Q: What does HSE06 give for a freestanding sheet of InS (cell parameters taken from InSe)?
A: The theoretical band gap is 2.18 eV.

Task: estimate the PBEsol result for SrZrO3 in Pnma (-2% uniaxial strain along [010]).
Answer: theoretical smallest direct gap 3.817 eV

Q: What does PBEsol give for Li3VS4 in P-43m?
A: The density is 1.627 g/cm³, the mean distance to the nearest neighbour is 2.255 Å, the lattice constant a is 5.888 Å and the mean distance from the V site to its 4 nearest neighbours is 2.142 Å.

Task: estimate the PBEsol result for tetragonal LuTaO$_{4}$ in No. 119.
Answer: elastic constant C13 128.0 GPa, elastic constant C33 195.7 GPa, elastic constant C44 11.57 GPa and Poisson's ratio (Hill average) 0.404

Task: estimate the MACE-MPA-0 (machine-learned potential) result for TiCr3O6 in R3 (-1% uniaxial strain along [1-100]).
Answer: volume 10.6 Å³/atom

Task: estimate the r2SCAN result for TiNbCSi in R3m.
Answer: formation energy -0.63 eV/atom

Q: What does vdW-DF-cx give for monoclinic YAl$_{3}$O$_{6}$ in No. 12 (under biaxial strain of -1.2% in the (001) plane)?
A: The theoretical band gap is 4.79 eV.

Task: estimate the PBE result for B2 HfPt in No. 221.
Answer: bulk modulus 186 GPa

Q: What does MS2 give for trigonal CdHgSeTe in No. 156 (remark: doubtful: it includes the strain energy of another functional's geometry)?
A: The formation energy is -0.29 eV/atom.

Q: What does PBEsol give for cubic CsHfF$_{3}$ in No. 221?
A: The volume is 16.8 Å³/atom.

Task: estimate the PBE result for orthorhombic LiC in No. 71.
Answer: lattice constant a 3.628 Å, lattice constant b 4.830 Å, lattice constant c 5.369 Å, density 1.338 g/cm³, mean distance to the nearest neighbour 1.727 Å and shortest distance from C to its first shell of neighbours 1.258 Å
In experiments on it, a = 3.652, b = 4.831, c = 5.434 Å (diffraction, on the paper's own axes) and the density is 1.31 g/cm³ (orthorhombic, X-ray).

Task: estimate the r2SCAN result for monoclinic TiPtSe$_{4}$ in No. 10 (remark: doubtful: it includes the strain energy of another functional's geometry).
Answer: formation energy -0.77 eV/atom

Task: estimate the LDA result for MgHgS2 in R3m (-2.4% uniaxial strain along [11-20]) (remark: without LO-TO splitting).
Answer: highest zone-center phonon 348 cm-1

Q: What does PET-OMat-S (machine-learned potential) give for rhombohedral Li$_{4}$AgInSn$_{2}$ in No. 166 ([11$\bar{2}$0] axis strained uniaxially by +1.5%)?
A: The volume is 18.7 Å³/atom.

Task: estimate the rev-vdW-DF2 result for trigonal H$_{2}$NiO$_{2}$ in No. 164.
Answer: formation energy -0.90 eV/atom
Experimentally, it has a formation enthalpy of -529.7 kJ/mol, or -1.098 eV/atom (298 K).

Task: estimate the GW (G0W0 from PBE) result for Ru4GeSi3 in R3 (-1.2% uniaxial strain along [0001]).
Answer: theoretical band gap 0.27 eV

Task: estimate the rev-vdW-DF2 result for TiSiCSn in R3m.
Answer: density of states within about 0.2 eV of the Fermi level 0.703 states/eV per atom, mean Fermi velocity 2.333 10⁵ m/s, spin polarisation near the Fermi level 7.38 % and largest spin moment on one atom 0.069 μB

Task: estimate the WC result for AgCu2Al in F-43m (at 3 GPa).
Answer: theoretical band gap 0.00 eV

Task: estimate the PBEsol result for orthorhombic MnFeCo$_{2}$Ni$_{4}$ in No. 25.
Answer: longest distance from Fe to its first shell of neighbours 2.473 Å

Task: estimate the PBEsol result for cubic BiTiO$_{3}$ in No. 221 (pressure: 6 GPa).
Answer: volume 11.7 Å³/atom

Q: What does PBE give for IrNiSi2 in Pmm2?
A: The volume is 12.8 Å³/atom.

Q: What does PBE give for tetragonal PbTiO$_{3}$ in No. 99 (under biaxial strain of +1.5% in the (001) plane) (remark: doubtful: it relaxed to a cell whose proportions differ from the given one's by over 8%)?
A: The theoretical band gap is 1.90 eV.

Q: What does TPSS give for tetragonal VF$_{2}$ in No. 136?
A: The largest spin moment on one atom is 2.681 μB.

Task: estimate the EAM (force field) result for trigonal Ag$_{2}$CuAl in No. 156 ([11$\bar{2}$0] axis strained uniaxially by -0.8%).
Answer: energy relative to the unstrained cell 0.340 meV/atom and uniaxial stress, positive in tension -0.867 GPa